[r2SCAN+rVV10] LiSrSb (Pnma): κL along a at 300 K (BTE, r2SCAN) = 3.35 W m-1 K-1, lattice thermal cond. κ_latt ∥ b (T = 300 K, r2SCAN, Boltzmann eq.) = 4.33 W m-1 K-1, lattice thermal conductivity κL in the c direction at 300 K from the phonon BTE with the r2SCAN functional = 2.70 W m-1 K-1, mean free path above which phonons carry half of the heat at 300 K (Boltzmann transport, r²SCAN) = 25.6 nm, isotopically pure average lattice thermal conductivity at 300 K (r2SCAN, BTE) = 3.50 W m-1 K-1, four-phonon contribution to the total scattering rate of heat-carrying phonons at 300 K (BTE, r2SCAN) = 20.3 %
[r2SCAN+rVV10] Ba4Bi2O (I4mm): κL along a at 300 K (BTE, r2SCAN) = 1.61 W m-1 K-1, lattice thermal cond. κ_latt ∥ b (T = 300 K, r2SCAN, Boltzmann eq.) = 1.61 W m-1 K-1, lattice thermal conductivity κL in the c direction at 300 K from the phonon BTE with the r2SCAN functional = 0.79 W m-1 K-1, mean free path above which phonons carry half of the heat at 300 K (Boltzmann transport, r²SCAN) = 15.1 nm, isotopically pure average lattice thermal conductivity at 300 K (r2SCAN, BTE) = 1.34 W m-1 K-1, four-phonon contribution to the total scattering rate of heat-carrying phonons at 300 K (BTE, r2SCAN) = 11.8 %
[r2SCAN] BaY2O4 (Pnma, #62): κL along a at 300 K (BTE, r2SCAN) = 3.99 W m-1 K-1, lattice thermal cond. κ_latt ∥ b (T = 300 K, r2SCAN, Boltzmann eq.) = 8.65 W m-1 K-1, lattice thermal conductivity κL in the c direction at 300 K from the phonon BTE with the r2SCAN functional = 3.39 W m-1 K-1, mean free path above which phonons carry half of the heat at 300 K (Boltzmann transport, r²SCAN) = 31.1 nm, isotopically pure average lattice thermal conductivity at 300 K (r2SCAN, BTE) = 5.36 W m-1 K-1, four-phonon contribution to the total scattering rate of heat-carrying phonons at 300 K (BTE, r2SCAN) = 4.7 % [experimental value: thermal conductivity = 3.1 W/(m K) (orthorhombic, 298 K), thermal conductivity = 3.9 W/(m K) (polycrystal, 88% dense, 298 K, laser flash with Neumann-Kopp heat capacity)]
[r2SCAN] CaSiO3 (Imma, #74): κL along a at 300 K (BTE, r2SCAN) = 12.03 W m-1 K-1, lattice thermal cond. κ_latt ∥ b (T = 300 K, r2SCAN, Boltzmann eq.) = 10.42 W m-1 K-1, lattice thermal conductivity κL in the c direction at 300 K from the phonon BTE with the r2SCAN functional = 11.41 W m-1 K-1, mean free path above which phonons carry half of the heat at 300 K (Boltzmann transport, r²SCAN) = 4.7 nm, isotopically pure average lattice thermal conductivity at 300 K (r2SCAN, BTE) = 11.35 W m-1 K-1, four-phonon contribution to the total scattering rate of heat-carrying phonons at 300 K (BTE, r2SCAN) = 11.2 % [experimental value: CaSiO3 (wollastonite, P-1): thermal conductivity = 4.03 W/(m K) (polycrystal, 298 K, average over crystal orientations), thermal conductivity = 4.03 W/(m K) (polycrystal, 298 K, mineral aggregate, average over orientations)]
[r2SCAN] scheelite SrWO4 (I41/a): κL along a at 300 K (BTE, r2SCAN) = 3.17 W m-1 K-1, lattice thermal cond. κ_latt ∥ b (T = 300 K, r2SCAN, Boltzmann eq.) = 3.17 W m-1 K-1, lattice thermal conductivity κL in the c direction at 300 K from the phonon BTE with the r2SCAN functional = 3.02 W m-1 K-1, mean free path above which phonons carry half of the heat at 300 K (Boltzmann transport, r²SCAN) = 19.4 nm, isotopically pure average lattice thermal conductivity at 300 K (r2SCAN, BTE) = 3.13 W m-1 K-1, four-phonon contribution to the total scattering rate of heat-carrying phonons at 300 K (BTE, r2SCAN) = 6.1 % [experimental value: thermal conductivity = 3.133 W/(m K) (in the basal plane, 303.15 K, laser flash diffusivity with DSC specific heat), thermal conductivity = 2.948 W/(m K) (along c, 303.15 K, laser flash diffusivity with DSC specific heat)]
[r2SCAN] Tb2CTe (P6_3/mmc, #194) (remark: without scattering by electrons; metallic, and in good metals electrons carry most of the heat; the lattice part leaves out scattering by electrons, so may be too high): κL along a at 300 K (BTE, r2SCAN) = 5.69 W m-1 K-1, lattice thermal cond. κ_latt ∥ b (T = 300 K, r2SCAN, Boltzmann eq.) = 5.69 W m-1 K-1, lattice thermal conductivity κL in the c direction at 300 K from the phonon BTE with the r2SCAN functional = 5.42 W m-1 K-1, isotopically pure average lattice thermal conductivity at 300 K (r2SCAN, BTE) = 5.73 W m-1 K-1, r2SCAN-BTE phonon thermal conductivity at 300 K, maximised over all directions = 5.69 W m-1 K-1
[r2SCAN] CuGaSiSe4 (I-4, #82): κL along a at 300 K (BTE, r2SCAN) = 6.34 W m-1 K-1, lattice thermal cond. κ_latt ∥ b (T = 300 K, r2SCAN, Boltzmann eq.) = 6.34 W m-1 K-1, lattice thermal conductivity κL in the c direction at 300 K from the phonon BTE with the r2SCAN functional = 8.93 W m-1 K-1, mean free path above which phonons carry half of the heat at 300 K (Boltzmann transport, r²SCAN) = 121.3 nm, isotopically pure average lattice thermal conductivity at 300 K (r2SCAN, BTE) = 7.33 W m-1 K-1, four-phonon contribution to the total scattering rate of heat-carrying phonons at 300 K (BTE, r2SCAN) = 10.2 %
[r2SCAN] CaGa2Te4 (Cccm, #66): κL along a at 300 K (BTE, r2SCAN) = 1.88 W m-1 K-1, lattice thermal cond. κ_latt ∥ b (T = 300 K, r2SCAN, Boltzmann eq.) = 0.84 W m-1 K-1, lattice thermal conductivity κL in the c direction at 300 K from the phonon BTE with the r2SCAN functional = 0.81 W m-1 K-1, mean free path above which phonons carry half of the heat at 300 K (Boltzmann transport, r²SCAN) = 16.2 nm, isotopically pure average lattice thermal conductivity at 300 K (r2SCAN, BTE) = 1.19 W m-1 K-1, four-phonon contribution to the total scattering rate of heat-carrying phonons at 300 K (BTE, r2SCAN) = 10.5 %
[r2SCAN] α-AgGaO2 (R-3m): κL along a at 300 K (BTE, r2SCAN) = 20.51 W m-1 K-1, lattice thermal cond. κ_latt ∥ b (T = 300 K, r2SCAN, Boltzmann eq.) = 20.51 W m-1 K-1, lattice thermal conductivity κL in the c direction at 300 K from the phonon BTE with the r2SCAN functional = 29.02 W m-1 K-1, mean free path above which phonons carry half of the heat at 300 K (Boltzmann transport, r²SCAN) = 43.2 nm, isotopically pure average lattice thermal conductivity at 300 K (r2SCAN, BTE) = 23.66 W m-1 K-1, four-phonon contribution to the total scattering rate of heat-carrying phonons at 300 K (BTE, r2SCAN) = 13.8 %
[r2SCAN] ordered In0.5Ga0.5N (I-42d, #122): κL along a at 300 K (BTE, r2SCAN) = 64.20 W m-1 K-1, lattice thermal cond. κ_latt ∥ b (T = 300 K, r2SCAN, Boltzmann eq.) = 64.20 W m-1 K-1, lattice thermal conductivity κL in the c direction at 300 K from the phonon BTE with the r2SCAN functional = 60.64 W m-1 K-1, mean free path above which phonons carry half of the heat at 300 K (Boltzmann transport, r²SCAN) = 231.8 nm, isotopically pure average lattice thermal conductivity at 300 K (r2SCAN, BTE) = 66.19 W m-1 K-1, four-phonon contribution to the total scattering rate of heat-carrying phonons at 300 K (BTE, r2SCAN) = 4.0 %
[r2SCAN+rVV10] Ga2TeS2 (I4_1md, #109): κL along a at 300 K (BTE, r2SCAN) = 4.41 W m-1 K-1, lattice thermal cond. κ_latt ∥ b (T = 300 K, r2SCAN, Boltzmann eq.) = 4.41 W m-1 K-1, lattice thermal conductivity κL in the c direction at 300 K from the phonon BTE with the r2SCAN functional = 4.69 W m-1 K-1, mean free path above which phonons carry half of the heat at 300 K (Boltzmann transport, r²SCAN) = 164.9 nm, isotopically pure average lattice thermal conductivity at 300 K (r2SCAN, BTE) = 4.58 W m-1 K-1, four-phonon contribution to the total scattering rate of heat-carrying phonons at 300 K (BTE, r2SCAN) = 9.5 %
[r2SCAN] zinc blende BAs: κL along a at 300 K (BTE, r2SCAN) = 1412.33 W m-1 K-1, lattice thermal cond. κ_latt ∥ b (T = 300 K, r2SCAN, Boltzmann eq.) = 1412.33 W m-1 K-1, lattice thermal conductivity κL in the c direction at 300 K from the phonon BTE with the r2SCAN functional = 1412.33 W m-1 K-1, mean free path above which phonons carry half of the heat at 300 K (Boltzmann transport, r²SCAN) = 1301.4 nm, isotopically pure average lattice thermal conductivity at 300 K (r2SCAN, BTE) = 1660.36 W m-1 K-1, four-phonon contribution to the total scattering rate of heat-carrying phonons at 300 K (BTE, r2SCAN) = 24.0 % [experimental value: thermal conductivity = 11.4 W/(cm K) (zincblende), thermal conductivity = 2400 W/(m K) (295 K, nanosecond TDTR with no transducer)]
[r2SCAN] NdMoO4 (C2/c, #15) (remark: without scattering by spins): κL along a at 300 K (BTE, r2SCAN) = 3.24 W m-1 K-1, lattice thermal cond. κ_latt ∥ b (T = 300 K, r2SCAN, Boltzmann eq.) = 2.90 W m-1 K-1, lattice thermal conductivity κL in the c direction at 300 K from the phonon BTE with the r2SCAN functional = 3.49 W m-1 K-1, isotopically pure average lattice thermal conductivity at 300 K (r2SCAN, BTE) = 3.36 W m-1 K-1, r2SCAN-BTE phonon thermal conductivity at 300 K, maximised over all directions = 3.89 W m-1 K-1
[r2SCAN] Mg2GeSiN4 (Pmn21): κL along a at 300 K (BTE, r2SCAN) = 75.03 W m-1 K-1, lattice thermal cond. κ_latt ∥ b (T = 300 K, r2SCAN, Boltzmann eq.) = 44.95 W m-1 K-1, lattice thermal conductivity κL in the c direction at 300 K from the phonon BTE with the r2SCAN functional = 70.45 W m-1 K-1, mean free path above which phonons carry half of the heat at 300 K (Boltzmann transport, r²SCAN) = 249.8 nm, isotopically pure average lattice thermal conductivity at 300 K (r2SCAN, BTE) = 68.80 W m-1 K-1, four-phonon contribution to the total scattering rate of heat-carrying phonons at 300 K (BTE, r2SCAN) = 1.7 %
[r2SCAN] stannite Cu2ZnGeS4 (I-42m): κL along a at 300 K (BTE, r2SCAN) = 9.66 W m-1 K-1, lattice thermal cond. κ_latt ∥ b (T = 300 K, r2SCAN, Boltzmann eq.) = 9.66 W m-1 K-1, lattice thermal conductivity κL in the c direction at 300 K from the phonon BTE with the r2SCAN functional = 8.29 W m-1 K-1, mean free path above which phonons carry half of the heat at 300 K (Boltzmann transport, r²SCAN) = 162.9 nm, isotopically pure average lattice thermal conductivity at 300 K (r2SCAN, BTE) = 9.31 W m-1 K-1, four-phonon contribution to the total scattering rate of heat-carrying phonons at 300 K (BTE, r2SCAN) = 15.0 %
[r2SCAN] ThNF (R-3m, #166): κL along a at 300 K (BTE, r2SCAN) = 10.35 W m-1 K-1, lattice thermal cond. κ_latt ∥ b (T = 300 K, r2SCAN, Boltzmann eq.) = 10.35 W m-1 K-1, lattice thermal conductivity κL in the c direction at 300 K from the phonon BTE with the r2SCAN functional = 4.70 W m-1 K-1, mean free path above which phonons carry half of the heat at 300 K (Boltzmann transport, r²SCAN) = 37.3 nm, isotopically pure average lattice thermal conductivity at 300 K (r2SCAN, BTE) = 8.47 W m-1 K-1, four-phonon contribution to the total scattering rate of heat-carrying phonons at 300 K (BTE, r2SCAN) = 4.1 %
[r2SCAN] chalcopyrite ZnSnP2: κL along a at 300 K (BTE, r2SCAN) = 37.87 W m-1 K-1, lattice thermal cond. κ_latt ∥ b (T = 300 K, r2SCAN, Boltzmann eq.) = 37.87 W m-1 K-1, lattice thermal conductivity κL in the c direction at 300 K from the phonon BTE with the r2SCAN functional = 38.85 W m-1 K-1, mean free path above which phonons carry half of the heat at 300 K (Boltzmann transport, r²SCAN) = 415.1 nm, isotopically pure average lattice thermal conductivity at 300 K (r2SCAN, BTE) = 43.63 W m-1 K-1, four-phonon contribution to the total scattering rate of heat-carrying phonons at 300 K (BTE, r2SCAN) = 14.5 % [experimental value: thermal conductivity = 4.2 W/(m K) (polycrystal, 300 K, flash thermal diffusivity)]
[r2SCAN] Sc4Al4O11 (P1, #1): κL along a at 300 K (BTE, r2SCAN) = 9.59 W m-1 K-1, lattice thermal cond. κ_latt ∥ b (T = 300 K, r2SCAN, Boltzmann eq.) = 9.28 W m-1 K-1, lattice thermal conductivity κL in the c direction at 300 K from the phonon BTE with the r2SCAN functional = 8.87 W m-1 K-1, mean free path above which phonons carry half of the heat at 300 K (Boltzmann transport, r²SCAN) = 49.7 nm, isotopically pure average lattice thermal conductivity at 300 K (r2SCAN, BTE) = 9.25 W m-1 K-1, four-phonon contribution to the total scattering rate of heat-carrying phonons at 300 K (BTE, r2SCAN) = 6.0 %
[r2SCAN] SrAlTaO5 (C2/c): κL along a at 300 K (BTE, r2SCAN) = 4.73 W m-1 K-1, lattice thermal cond. κ_latt ∥ b (T = 300 K, r2SCAN, Boltzmann eq.) = 3.22 W m-1 K-1, lattice thermal conductivity κL in the c direction at 300 K from the phonon BTE with the r2SCAN functional = 4.48 W m-1 K-1, mean free path above which phonons carry half of the heat at 300 K (Boltzmann transport, r²SCAN) = 15.7 nm, isotopically pure average lattice thermal conductivity at 300 K (r2SCAN, BTE) = 4.39 W m-1 K-1, four-phonon contribution to the total scattering rate of heat-carrying phonons at 300 K (BTE, r2SCAN) = 11.7 %
[r2SCAN] CdZn4S5 (P3m1): κL along a at 300 K (BTE, r2SCAN) = 13.09 W m-1 K-1, lattice thermal cond. κ_latt ∥ b (T = 300 K, r2SCAN, Boltzmann eq.) = 13.09 W m-1 K-1, lattice thermal conductivity κL in the c direction at 300 K from the phonon BTE with the r2SCAN functional = 7.30 W m-1 K-1, mean free path above which phonons carry half of the heat at 300 K (Boltzmann transport, r²SCAN) = 143.5 nm, isotopically pure average lattice thermal conductivity at 300 K (r2SCAN, BTE) = 11.79 W m-1 K-1, four-phonon contribution to the total scattering rate of heat-carrying phonons at 300 K (r2SCAN) = 20.2 %
[r2SCAN+rVV10] Cu2BeGeTe4 (I-4): κL along a at 300 K (BTE, r2SCAN) = 13.00 W m-1 K-1, lattice thermal cond. κ_latt ∥ b (T = 300 K, r2SCAN, Boltzmann eq.) = 13.00 W m-1 K-1, lattice thermal conductivity κL in the c direction at 300 K from the phonon BTE with the r2SCAN functional = 11.99 W m-1 K-1, mean free path above which phonons carry half of the heat at 300 K (Boltzmann transport, r²SCAN) = 164.7 nm, isotopically pure average lattice thermal conductivity at 300 K (r2SCAN, BTE) = 13.06 W m-1 K-1, four-phonon contribution to the total scattering rate of heat-carrying phonons at 300 K (BTE, r2SCAN) = 13.0 %
[r2SCAN+rVV10] BeSnSb2 (I-42d, #122): κL along a at 300 K (BTE, r2SCAN) = 20.99 W m-1 K-1, lattice thermal cond. κ_latt ∥ b (T = 300 K, r2SCAN, Boltzmann eq.) = 20.99 W m-1 K-1, lattice thermal conductivity κL in the c direction at 300 K from the phonon BTE with the r2SCAN functional = 18.42 W m-1 K-1, mean free path above which phonons carry half of the heat at 300 K (Boltzmann transport, r²SCAN) = 661.3 nm, isotopically pure average lattice thermal conductivity at 300 K (r2SCAN, BTE) = 20.69 W m-1 K-1, four-phonon contribution to the total scattering rate of heat-carrying phonons at 300 K (BTE, r2SCAN) = 7.7 %
[r2SCAN] Cd2ZnO3 (Imm2, #44): κL along a at 300 K (BTE, r2SCAN) = 12.30 W m-1 K-1, lattice thermal cond. κ_latt ∥ b (T = 300 K, r2SCAN, Boltzmann eq.) = 9.03 W m-1 K-1, lattice thermal conductivity κL in the c direction at 300 K from the phonon BTE with the r2SCAN functional = 9.93 W m-1 K-1, mean free path above which phonons carry half of the heat at 300 K (Boltzmann transport, r²SCAN) = 36.9 nm, isotopically pure average lattice thermal conductivity at 300 K (r2SCAN, BTE) = 10.72 W m-1 K-1, four-phonon contribution to the total scattering rate of heat-carrying phonons at 300 K (BTE, r2SCAN) = 15.6 %
[r2SCAN+rVV10] CaSn4Te5 (I4/mmm, #139): κL along a at 300 K (BTE, r2SCAN) = 1.73 W m-1 K-1, lattice thermal cond. κ_latt ∥ b (T = 300 K, r2SCAN, Boltzmann eq.) = 1.73 W m-1 K-1, lattice thermal conductivity κL in the c direction at 300 K from the phonon BTE with the r2SCAN functional = 0.84 W m-1 K-1, mean free path above which phonons carry half of the heat at 300 K (Boltzmann transport, r²SCAN) = 3.0 nm, isotopically pure average lattice thermal conductivity at 300 K (r2SCAN, BTE) = 1.45 W m-1 K-1, four-phonon contribution to the total scattering rate of heat-carrying phonons at 300 K (BTE, r2SCAN) = 30.4 %
[r2SCAN+rVV10] BaLaSmCuO5 (Cmmm, #65) (remark: without scattering by spins): κL along a at 300 K (BTE, r2SCAN) = 3.49 W m-1 K-1, lattice thermal cond. κ_latt ∥ b (T = 300 K, r2SCAN, Boltzmann eq.) = 3.22 W m-1 K-1, lattice thermal conductivity κL in the c direction at 300 K from the phonon BTE with the r2SCAN functional = 4.02 W m-1 K-1, isotopically pure average lattice thermal conductivity at 300 K (r2SCAN, BTE) = 3.60 W m-1 K-1, r2SCAN-BTE phonon thermal conductivity at 300 K, maximised over all directions = 4.02 W m-1 K-1
[r2SCAN] Zr3Al2O (P4_132, #213) (remark: without scattering by electrons; metallic, and in good metals electrons carry most of the heat; the lattice part leaves out scattering by electrons, so may be too high): κL along a at 300 K (BTE, r2SCAN) = 9.90 W m-1 K-1, lattice thermal cond. κ_latt ∥ b (T = 300 K, r2SCAN, Boltzmann eq.) = 9.90 W m-1 K-1, lattice thermal conductivity κL in the c direction at 300 K from the phonon BTE with the r2SCAN functional = 9.90 W m-1 K-1, isotopically pure average lattice thermal conductivity at 300 K (r2SCAN, BTE) = 10.23 W m-1 K-1, lattice thermal conductivity along the most conductive direction at 300 K (r2SCAN) = 9.90 W m-1 K-1
[r2SCAN+rVV10] ordered BeTe0.5S0.5 (I-42d, #122): κL along a at 300 K (BTE, r2SCAN) = 32.00 W m-1 K-1, lattice thermal cond. κ_latt ∥ b (T = 300 K, r2SCAN, Boltzmann eq.) = 32.00 W m-1 K-1, lattice thermal conductivity κL in the c direction at 300 K from the phonon BTE with the r2SCAN functional = 35.41 W m-1 K-1, mean free path above which phonons carry half of the heat at 300 K (Boltzmann transport, r²SCAN) = 305.1 nm, isotopically pure average lattice thermal conductivity at 300 K (r2SCAN, BTE) = 38.93 W m-1 K-1, four-phonon contribution to the total scattering rate of heat-carrying phonons at 300 K (BTE, r2SCAN) = 3.4 %
[r2SCAN] SrMg2As2 (P-3m1): κL along a at 300 K (BTE, r2SCAN) = 8.30 W m-1 K-1, lattice thermal cond. κ_latt ∥ b (T = 300 K, r2SCAN, Boltzmann eq.) = 8.30 W m-1 K-1, lattice thermal conductivity κL in the c direction at 300 K from the phonon BTE with the r2SCAN functional = 7.64 W m-1 K-1, mean free path above which phonons carry half of the heat at 300 K (Boltzmann transport, r²SCAN) = 37.4 nm, isotopically pure average lattice thermal conductivity at 300 K (r2SCAN, BTE) = 8.18 W m-1 K-1, four-phonon contribution to the total scattering rate of heat-carrying phonons at 300 K (BTE, r2SCAN) = 8.1 %
[r2SCAN+rVV10] ordered Cd0.5Zn0.5Te (I-42d, #122): κL along a at 300 K (BTE, r2SCAN) = 5.53 W m-1 K-1, lattice thermal cond. κ_latt ∥ b (T = 300 K, r2SCAN, Boltzmann eq.) = 5.53 W m-1 K-1, lattice thermal conductivity κL in the c direction at 300 K from the phonon BTE with the r2SCAN functional = 5.08 W m-1 K-1, mean free path above which phonons carry half of the heat at 300 K (Boltzmann transport, r²SCAN) = 168.4 nm, isotopically pure average lattice thermal conductivity at 300 K (r2SCAN, BTE) = 5.45 W m-1 K-1, four-phonon contribution to the total scattering rate of heat-carrying phonons at 300 K (BTE, r2SCAN) = 21.2 % [experimental value: Cd0.5Zn0.5Te (alloy, F-43m): thermal conductivity = 2.473 W/(m K) (295 K, photopyroelectric diffusivity and effusivity)]
[r2SCAN] HoAlO3 (Pnma): κL along a at 300 K (BTE, r2SCAN) = 10.00 W m-1 K-1, lattice thermal cond. κ_latt ∥ b (T = 300 K, r2SCAN, Boltzmann eq.) = 12.60 W m-1 K-1, lattice thermal conductivity κL in the c direction at 300 K from the phonon BTE with the r2SCAN functional = 11.98 W m-1 K-1, mean free path above which phonons carry half of the heat at 300 K (Boltzmann transport, r²SCAN) = 90.6 nm, isotopically pure average lattice thermal conductivity at 300 K (r2SCAN, BTE) = 11.56 W m-1 K-1, four-phonon contribution to the total scattering rate of heat-carrying phonons at 300 K (BTE, r2SCAN) = 4.7 %
[r2SCAN+rVV10] AgInTe2 (I-42d, #122): κL along a at 300 K (BTE, r2SCAN) = 1.50 W m-1 K-1, lattice thermal cond. κ_latt ∥ b (T = 300 K, r2SCAN, Boltzmann eq.) = 1.50 W m-1 K-1, lattice thermal conductivity κL in the c direction at 300 K from the phonon BTE with the r2SCAN functional = 1.67 W m-1 K-1, mean free path above which phonons carry half of the heat at 300 K (Boltzmann transport, r²SCAN) = 94.6 nm, isotopically pure average lattice thermal conductivity at 300 K (r2SCAN, BTE) = 1.56 W m-1 K-1, four-phonon contribution to the total scattering rate of heat-carrying phonons at 300 K (BTE, r2SCAN) = 35.4 % [experimental value: thermal conductivity = 1.55 W/(m K) (chalcopyrite), thermal conductivity = 0.8 W/(m K) (chalcopyrite, polycrystal, total thermal conductivity)]
[r2SCAN] theta-Al2O3: κL along a at 300 K (BTE, r2SCAN) = 28.56 W m-1 K-1, lattice thermal cond. κ_latt ∥ b (T = 300 K, r2SCAN, Boltzmann eq.) = 50.67 W m-1 K-1, lattice thermal conductivity κL in the c direction at 300 K from the phonon BTE with the r2SCAN functional = 34.52 W m-1 K-1, mean free path above which phonons carry half of the heat at 300 K (Boltzmann transport, r²SCAN) = 52.4 nm, isotopically pure average lattice thermal conductivity at 300 K (r2SCAN, BTE) = 38.24 W m-1 K-1, four-phonon contribution to the total scattering rate of heat-carrying phonons at 300 K (BTE, r2SCAN) = 3.4 % [experimental value: Al2O3 (corundum, R-3c): thermal conductivity = 0.3 W/(cm K) (in the basal plane, 298 K); Al2O3 (sapphire, R-3c): thermal conductivity = 40 W/(m K) (single crystal, along c, 298 K)]